crystal, space group, system, theory, remark, result, measured
ScGaAlN₃ (scandium gallium aluminum nitride), Imm2, -1.5% strain applied along the [010] axis, GGA-PBEsol, -, E(ε) − E(0) 1.952 meV atom⁻¹; uniaxial tensile stress (negative in compression) -4.256 GPa, -
In₃Al₃Sb₂As₄, P3m1, (11-20) plane strained biaxially by -1%, r2SCAN meta-GGA, without LO-TO splitting, highest Γ-point phonon frequency 375 1/cm, -
Ag₅Ge (silver germanide), Amm2, -, HSE06 hybrid DFT, -, density of states within about 0.4 eV of the Fermi energy 0.292 states/eV per atom, -
MgTe (magnesium telluride), R3m, -, DFT-LDA, -, cell volume per atom 32.3 Å³/atom, MgTe (P63mc): volume 32.42 Å³/atom (diffraction)
MnRu4Ga3, R-3m, on the lattice of MnCo4Ga3, r2SCAN meta-GGA, -, magnetic moment per atom 0.28 μB/atom, -
wakefieldite (YVO₄), -, +0.5% strain applied along the [001] axis, PET-OMAD-S (machine-learned potential), -, E(ε) − E(0) 0.259 meV atom⁻¹; uniaxial tensile stress (negative in compression) 1.255 GPa, -
WAlS₄ (tungsten aluminum sulfide), C2/m, -, optB88-vdW, -, density of states within about 0.4 eV of the Fermi energy 0.163 states/eV per atom, -
intermetallic Ag₂In, Cmcm, (001) plane strained biaxially by -1.5%, HISS, -, density of states within about 0.2 eV of the Fermi energy 0.243 states/eV per atom; E(ε) − E(0) 2.986 meV atom⁻¹; mean in-plane stress (negative in compression) -1.751 GPa, -